First-principles data

LuFe4B3O10 (space group Cm, #8) / PBE+U / lattice constant a 7.653 Å / lattice constant b 15.26 Å / lattice constant c 3.348 Å / β of the conventional cell 100.8 °
Sc2PBr (space group P4/mmm, #123), at p = 8 GPa / GGA-PBEsol / lattice constant a 4.594 Å / lattice constant c 3.166 Å / density 4.990 g/cm³ / mean distance to the nearest neighbour 2.790 Å / shortest distance from Sc to its first shell of neighbours 2.790 Å / longest distance from Sc to its first shell of neighbours 2.790 Å
HfTi3Si8 (space group C222), -3.6% biaxial strain in the (001) plane / GGA-PBE / lattice constant a 4.696 Å / lattice constant b 8.352 Å / lattice constant c 8.454 Å / density 5.476 g/cm³ / mean distance to the nearest neighbour 2.485 Å / shortest distance from Si to its first shell of neighbours 2.475 Å
TiNb3C2N2 (space group P-6m2, #187) / GGA-PBE / lattice constant a 3.039 Å / lattice constant c 10.73 Å / density 7.327 g/cm³ / mean distance to the nearest neighbour 2.187 Å
gallium aluminum oxide (GaAlO3) (space group R-3, #148), (0001) in-plane biaxial strain of -1.5% / GGA-PBE / lattice constant a 4.858 Å / lattice constant c 13.53 Å / density 5.214 g/cm³ / mean distance to the nearest neighbour 1.882 Å / shortest distance from O to its first shell of neighbours 1.873 Å / longest distance from O to its first shell of neighbours 2.119 Å
cobalt zinc oxide (CoZn5O6) (space group P3m1, #156), (0001) in-plane biaxial strain of -1% / GGA-PBEsol / lattice constant a 3.190 Å / lattice constant c 15.85 Å / density 5.726 g/cm³ / mean distance to the nearest neighbour 1.958 Å / shortest distance from Co to its first shell of neighbours 1.942 Å / longest distance from Co to its first shell of neighbours 1.950 Å
La-Pd compound LaPd5 (space group P6/mmm, #191), (0001) in-plane biaxial strain of -1.5% / r²SCAN / lattice constant a 5.268 Å / lattice constant c 4.531 Å / density 10.23 g/cm³ / mean distance to the nearest neighbour 2.733 Å / shortest distance from Pd to its first shell of neighbours 2.634 Å / longest distance from Pd to its first shell of neighbours 2.728 Å [lab value: unstrained LaPd5 (P6/mmm): a = 5.3, c = 4.431 Å (diffraction)]
ordered Ta0.5Nb0.5As0.5P0.5 (space group Imm2, #44), (010) in-plane biaxial strain of +3% / GGA-PBEsol / lattice constant a 3.461 Å / lattice constant b 3.296 Å / lattice constant c 11.81 Å / density 9.364 g/cm³ / mean distance to the nearest neighbour 2.570 Å / shortest distance from P to its first shell of neighbours 2.551 Å
Li2PbNAs (space group P4/mmm, #123), (001) in-plane biaxial strain of +1% / GGA-PBE / lattice constant a 4.208 Å / lattice constant c 4.711 Å / density 6.172 g/cm³ / mean distance to the nearest neighbour 2.328 Å / shortest distance from Pb to its first shell of neighbours 2.356 Å / longest distance from Pb to its first shell of neighbours 2.356 Å
tantalum niobium nitride (TaNb5N6) (space group P-6m2, #187), (0001) in-plane biaxial strain of +1.2% / GGA-PBE / lattice constant a 3.016 Å / lattice constant c 16.62 Å / density 9.250 g/cm³ / mean distance to the nearest neighbour 2.222 Å / shortest distance from Ta to its first shell of neighbours 2.222 Å / longest distance from Ta to its first shell of neighbours 2.222 Å
NaBaNbBiO6 (space group F-43m, #216), at p = 4 GPa / r²SCAN / lattice constant a 8.296 Å / density 6.493 g/cm³ / mean distance to the nearest neighbour 2.182 Å / shortest distance from Ba to its first shell of neighbours 2.935 Å / longest distance from Ba to its first shell of neighbours 2.935 Å / change in volume -2.623 %
indium aluminum antimonide (InAl2Sb3) (space group P3m1, #156) / GGA-PBEsol / lattice constant a 4.443 Å / lattice constant c 10.88 Å / density 4.766 g/cm³ / mean distance to the nearest neighbour 2.691 Å
LaMnTeO6 (space group Cc, #9) / PBE+U / lattice constant a 5.200 Å / lattice constant b 9.258 Å / lattice constant c 10.43 Å / β of the conventional cell 90.80 °
Pt3TeSSe4, free-standing 2D crystal, uniaxial Δa/a0 = +1.6%, with a the shortest lattice vector / GGA-PBEsol / lattice constant a 3.770 Å / lattice constant b 19.19 Å / mean distance to the nearest neighbour 2.478 Å / height between the outermost atoms 2.905 Å / shortest distance from Pt to its first shell of neighbours 2.390 Å / longest distance from Pt to its first shell of neighbours 2.635 Å
ψ-Au3In2, ε_[11-20] = +1%, uniaxial / GGA-PBE / lattice constant a 4.674 Å / lattice constant c 5.761 Å / density 12.38 g/cm³ / mean distance to the nearest neighbour 2.832 Å / shortest distance from In to its first shell of neighbours 2.810 Å / longest distance from In to its first shell of neighbours 3.453 Å [lab value: unstrained Au3In2 (P-3m1): a = 4.537, c = 5.659 Å (X-ray diffraction)]
AsAlO3 (space group R3m), at 1.5 GPa / GGA-PBE / lattice constant a 5.343 Å / lattice constant c 6.980 Å / density 4.327 g/cm³ / mean distance to the nearest neighbour 1.856 Å / shortest distance from O to its first shell of neighbours 1.854 Å / longest distance from O to its first shell of neighbours 2.059 Å
tungsten tin telluride (WSnTe4) (space group P3m1, #156) / r2SCAN+rVV10 / lattice constant a 3.857 Å / lattice constant c 13.69 Å / density 7.653 g/cm³ / mean distance to the nearest neighbour 2.835 Å
lead oxide (Pb3O4) (space group P42/mbc, #135) / GGA-PBEsol / lattice constant a 8.825 Å / lattice constant c 6.659 Å / density 8.781 g/cm³ / mean distance to the nearest neighbour 2.189 Å / shortest distance from O to its first shell of neighbours 2.148 Å / longest distance from O to its first shell of neighbours 2.339 Å [lab value: a = 8.815, c = 6.563 Å (tetragonal), density = 9.1 g/cm³ (298 K)]
Zn3WN4 (space group Pmn21), -1.2% biaxial strain in the (100) plane / GGA-PBEsol / lattice constant a 6.571 Å / lattice constant b 5.553 Å / lattice constant c 5.242 Å / density 7.570 g/cm³ / mean distance to the nearest neighbour 1.923 Å / shortest distance from W to its first shell of neighbours 1.862 Å [lab value: Zn3WN4 (Pmn21): a = 6.56, b = 5.681, c = 5.324 Å (synchrotron powder XRD, on the paper's own axes)]
yttrium aluminum selenide (YAlSe3) (space group R-3c, #167) / GGA-PBEsol / lattice constant a 7.027 Å / lattice constant c 15.63 Å / density 5.259 g/cm³ / mean distance to the nearest neighbour 2.572 Å
Ag-In-Bi compound Ag2In2Bi (space group Cm, #8) / GGA-PBEsol (remark: doubtful) / lattice constant a 9.883 Å
tantalum tungsten nitride (TaWN2) (space group P3m1, #156), ε_[0001] = -2%, uniaxial / r²SCAN / lattice constant a 3.085 Å / lattice constant c 6.049 Å / density 13.08 g/cm³ / mean distance to the nearest neighbour 1.954 Å / shortest distance from Ta to its first shell of neighbours 1.961 Å / longest distance from Ta to its first shell of neighbours 2.060 Å
Mg-Pb-Bi compound MgPbBi2 (space group P4/mmm, #123), (001) in-plane biaxial strain of -1.2% / GGA-PBEsol / lattice constant a 3.975 Å / lattice constant c 7.052 Å / density 9.678 g/cm³ / mean distance to the nearest neighbour 3.270 Å / shortest distance from Pb to its first shell of neighbours 3.402 Å / longest distance from Pb to its first shell of neighbours 3.526 Å
β-InSe (space group P63/mmc, #194) / PBE+D3(BJ) / lattice constant a 4.033 Å / lattice constant c 16.78 Å / density 5.447 g/cm³ / mean distance to the nearest neighbour 2.661 Å [lab value: a = 4, c = 16.62 Å (powder, X-ray diffraction), density = 5.55 g/cm³ (hexagonal)]
NaLaScNbO6 (space group C2/m), +1% uniaxial strain along [100] / r²SCAN / lattice constant a 8.011 Å / lattice constant b 8.009 Å / lattice constant c 8.008 Å / density 5.116 g/cm³ / mean distance to the nearest neighbour 2.091 Å / shortest distance from Sc to its first shell of neighbours 2.075 Å
tin cadmium oxide (Sn3CdO4) (space group C2/m, #12), (001) in-plane biaxial strain of +2.4% / rev-vdW-DF2 / lattice constant a 5.014 Å / lattice constant b 4.744 Å / lattice constant c 22.84 Å / density 6.523 g/cm³ / mean distance to the nearest neighbour 2.192 Å / shortest distance from Sn to its first shell of neighbours 2.150 Å
ordered In0.75Ga0.25P0.75Sb0.25 (space group Pmm2, #25) / GGA-PBEsol / lattice constant a 4.170 Å / lattice constant b 8.414 Å / lattice constant c 5.895 Å / density 5.049 g/cm³ / mean distance to the nearest neighbour 2.502 Å / shortest distance from Sb to its first shell of neighbours 2.746 Å
orthorhombic La2Ti2O7 (space group Cmc21, #36) / GGA-PBE / lattice constant a 3.908 Å / lattice constant b 25.85 Å / lattice constant c 5.674 Å / density 5.627 g/cm³ / mean distance to the nearest neighbour 1.983 Å / shortest distance from O to its first shell of neighbours 1.777 Å [lab value: La2Ti2O7 (P21): density = 5.6 g/cm³]
MoSSe (space group P-6m2, #187), (0001) in-plane biaxial strain of -0.8% / PBE+D3(BJ) / lattice constant a 3.185 Å / lattice constant c 12.44 Å / density 6.293 g/cm³ / mean distance to the nearest neighbour 2.459 Å / shortest distance from Se to its first shell of neighbours 2.511 Å / longest distance from Se to its first shell of neighbours 2.511 Å
Hf3Mo3C2N4 (space group P3m1) / DFT-LDA / lattice constant a 2.969 Å / lattice constant c 16.95 Å / density 11.59 g/cm³ / mean distance to the nearest neighbour 2.199 Å / shortest distance from C to its first shell of neighbours 2.166 Å / longest distance from C to its first shell of neighbours 2.297 Å
Mg2Sn3O5 (space group I-4m2), at 12 GPa / GGA-PBE / lattice constant a 3.165 Å / lattice constant c 28.54 Å / density 5.631 g/cm³ / mean distance to the nearest neighbour 2.069 Å / mean distance from the Sn site to its 4 nearest neighbours 2.277 Å
Ga3Al4PAs6 (space group Cm, #8), (100) in-plane biaxial strain of -1% / GGA-PBE / lattice constant a 13.44 Å / lattice constant b 3.995 Å / lattice constant c 11.98 Å / density 4.138 g/cm³ / mean distance to the nearest neighbour 2.442 Å / shortest distance from As to its first shell of neighbours 2.457 Å